Q: What does DFT (PBEsol) give for ordered ZnS0.5Se0.5 in No. 156?
A: The lattice constant a is 3.881 Å and the lattice constant c is 19.07 Å.

Task: estimate the DFT (PBEsol) result for the point defect B_C in Si5C in No. 44 (11.1% B).
Answer: lattice constant a 3.516 Å, lattice constant b 10.83 Å, lattice constant c 5.135 Å, mean distance from the doped site to its 4 nearest neighbours 2.010 Å and change in volume per atom 0.541 %

Q: What does DFT (PBE) give for the point defect Na_Li in LiSr2CoN2 in No. 136 (1 in 4)?
A: The lattice constant a is 5.493 Å, the lattice constant c is 7.291 Å, the mean distance from the doped site to its 2 nearest neighbours is 2.218 Å and the change in volume per atom is 2.818 %.

Q: What does DFT (PBEsol) give for C15b Laves phase CaMgNi4?
A: The lattice constant a is 6.909 Å.

Task: estimate the DFT (PBE) result for the point defect Si_Ga (site 3 of 5) in Ga5AlN6 in No. 8 (1 in 15).
Answer: lattice constant a 11.82 Å, lattice constant b 3.200 Å, lattice constant c 7.610 Å, mean distance from the doped site to its 4 nearest neighbours 1.794 Å and change in volume per atom -0.015 %

Task: estimate the DFT (PBEsol) result for the point defect Hf_Ti in A15 Ti3Ir (8.33% Hf).
Answer: lattice constant a 4.984 Å, mean distance from the doped site to its 14 nearest neighbours 2.922 Å and change in volume per atom 1.965 %

Task: estimate the DFT (PBE) result for Zn substituting for Al in InGaAlAs3 in P3m1 (25% Zn).
Answer: lattice constant a 4.148 Å, lattice constant c 10.25 Å, mean distance from the doped site to its 4 nearest neighbours 2.492 Å and change in volume per atom -0.555 %

Q: What does DFT (PBEsol) give for As substituting for O (site 1 of 3) in Mg3Zn2O5 in Immm (10% As)?
A: The lattice constant a is 3.148 Å, the lattice constant b is 4.208 Å, the lattice constant c is 16.60 Å, the mean distance from the doped site to its 6 nearest neighbours is 2.599 Å and the change in volume per atom is 15.66 %.

Task: estimate the DFT (LDA) result for TiHf2NbO8 in No. 12.
Answer: lattice constant a 9.461 Å, lattice constant b 6.167 Å, lattice constant c 4.731 Å and β of the conventional cell 90.42 °

Task: estimate the DFT (PBEsol) result for the point defect P_Si (site 2 of 5) in ordered Ge0.375Si0.625 in No. 160 (1 in 20).
Answer: lattice constant a 3.901 Å, lattice constant c 37.92 Å, mean distance from the doped site to its 4 nearest neighbours 2.378 Å and change in volume per atom -0.681 %

Experiment gives SnS2 (P63mc) a = 3.647, c = 11.811 Å (4-layer polytype). Experiment gives SnS2 (hexagonal, P-3m1) a density of 4.5 g/cm³.
Task: estimate the PBE+D3(BJ) result for 4H-stannic sulfide.
Answer: lattice constant a 3.663 Å, lattice constant c 11.62 Å, density 4.498 g/cm³, mean distance to the nearest neighbour 2.579 Å and mean spacing of the layers 5.810 Å

Q: What does DFT (PBE) give for Ge substituting for Al (site 1 of 2) in InAl4Sb5 in Imm2 (25% Ge)?
A: The lattice constant a is 4.476 Å, the lattice constant b is 22.56 Å, the lattice constant c is 6.351 Å, the mean distance from the doped site to its 4 nearest neighbours is 2.774 Å and the change in volume per atom is 2.215 %.

Task: estimate the DFT (r2SCAN) result for Sn substituting for Y in TlYS2 in R-3m (25% Sn).
Answer: lattice constant a 4.008 Å, lattice constant c 22.48 Å, mean distance from the doped site to its 6 nearest neighbours 2.720 Å and change in volume per atom -0.583 %

Task: estimate the DFT (r2SCAN) result for CdMg3S3Te in P3m1.
Answer: lattice constant a 4.187 Å and lattice constant c 13.60 Å

As measured, HfNI (R-3m) has a = 3.689, c = 31.329 Å (single crystal, single-crystal X-ray diffraction).
Task: estimate the PBE+D3(BJ) result for hafnium nitride iodide in No. 166.
Answer: lattice constant a 3.674 Å, lattice constant c 31.20 Å, density 8.726 g/cm³, mean distance to the nearest neighbour 2.441 Å and mean spacing of the layers 10.40 Å

Q: What does DFT (PBEsol) give for ordered AgCl0.5Br0.5 in No. 166?
A: The lattice constant a is 3.944 Å and the lattice constant c is 19.14 Å.

Q: What does DFT (PBEsol) give for InGaAlP3 in No. 156?
A: The lattice constant a is 3.952 Å and the lattice constant c is 9.724 Å.

Task: estimate the DFT (PBE) result for the point defect Fe_Cu in NiCuAl2 in No. 8 (16.7% Fe).
Answer: lattice constant a 8.885 Å, lattice constant b 2.915 Å, lattice constant c 4.152 Å, mean distance from the doped site to its 13 nearest neighbours 2.659 Å and change in volume per atom -0.588 %

Q: What does DFT (PBEsol) give for ZnSnCTe in R3m?
A: The lattice constant a is 3.810 Å and the lattice constant c is 20.11 Å.

In experiments on CuGaSe2 (I-42d), a = 5.607, c = 10.99 Å.
Q: What does DFT (PBEsol) give for chalcopyrite CGSe?
A: The lattice constant a is 5.580 Å and the lattice constant c is 11.06 Å.

Task: estimate the DFT (PBEsol) result for the point defect Si_Ga (6-fold site) in GaAlO3 in No. 8 (1 in 6).
Answer: lattice constant a 12.07 Å, lattice constant b 2.966 Å, lattice constant c 5.747 Å, mean distance from the doped site to its 6 nearest neighbours 1.828 Å and change in volume per atom -0.285 %

Q: What does DFT (PBEsol) give for CdZn2S2Se in No. 44?
A: The lattice constant a is 3.928 Å, the lattice constant b is 3.958 Å, the lattice constant c is 16.97 Å, the density is 4.861 g/cm³, the mean distance to the nearest neighbour is 2.385 Å and the shortest distance between two atoms is 2.339 Å.

Q: What does DFT (PBE) give for the point defect Sn_P in Au2PbP2 in No. 63 (1 in 12)?
A: The lattice constant a is 3.371 Å, the lattice constant b is 11.65 Å, the lattice constant c is 11.45 Å, the mean distance from the doped site to its 4 nearest neighbours is 2.568 Å and the change in volume per atom is 3.823 %.

Q: What does DFT (PBEsol) give for ordered In0.8Al0.2Sb in No. 160?
A: The lattice constant a is 4.562 Å, the lattice constant c is 55.84 Å, the density is 5.421 g/cm³, the mean distance to the nearest neighbour is 2.773 Å and the shortest distance between two atoms is 2.670 Å.

Task: estimate the DFT (PBEsol) result for SiGe in Cm.
Answer: lattice constant a 6.809 Å, lattice constant b 3.931 Å and lattice constant c 16.19 Å

Q: What does DFT (PBE) give for the point defect Se_S in potassium iron disulfide in No. 15 (1 in 16)?
A: The lattice constant a is 7.127 Å, the lattice constant b is 11.54 Å, the lattice constant c is 5.294 Å, the mean distance from the doped site to its 2 nearest neighbours is 2.350 Å and the change in volume per atom is 0.970 %.

Experiment gives MgSiP2 (I-42d) a = 5.72, c = 10.11 Å.
Q: What does DFT (PBEsol) give for chalcopyrite magnesium silicon diphosphide in No. 122?
A: The lattice constant a is 5.735 Å and the lattice constant c is 10.08 Å.

Experiment gives PbI2 (P-3m1) a = 4.555, c = 6.977 Å (CdI2 type, 298 K) and a density of 6.2 g/cm³ (hexagonal, layered).
Q: What does PBE+D3(BJ) give for 2H-plumbous iodide?
A: The lattice constant a is 4.559 Å, the lattice constant c is 6.970 Å, the density is 6.101 g/cm³, the mean distance to the nearest neighbour is 3.240 Å and the mean distance from Pb to its 6 nearest neighbours is 3.240 Å.

As measured, CdTe (F-43m) has a = 6.44 Å (zincblende (B3)) and a density of 5.84 g/cm³.
Q: What does DFT (PBE) give for zinc-blende cadmium(II) telluride in No. 216?
A: The lattice constant a is 6.595 Å, the density is 5.557 g/cm³, the mean distance to the nearest neighbour is 2.856 Å and the shortest distance between two atoms is 2.856 Å.

Task: estimate the DFT (PBEsol) result for W substituting for Ta in M-type LuTaO4 in C2/c (1 in 4).
Answer: lattice constant a 6.856 Å, lattice constant b 10.80 Å, lattice constant c 5.015 Å, mean distance from the doped site to its 4 nearest neighbours 1.900 Å and change in volume per atom -0.048 %

Q: What does DFT (PBE) give for a (11-20)-oriented film of lithium gallium ditelluride (about 11 Å thick (on the ordered crystal's own axes))?
A: The lattice constant a is 7.639 Å, the lattice constant b is 7.705 Å, the mean distance to the nearest neighbour is 2.599 Å and the height between the outermost atoms is 9.998 Å.

Task: estimate the DFT (PBE) result for the point defect Se_S in 2H-zinc monosulfide (1 in 18).
Answer: lattice constant a 3.854 Å, lattice constant c 6.320 Å, mean distance from the doped site to its 4 nearest neighbours 2.448 Å and change in volume per atom 0.870 %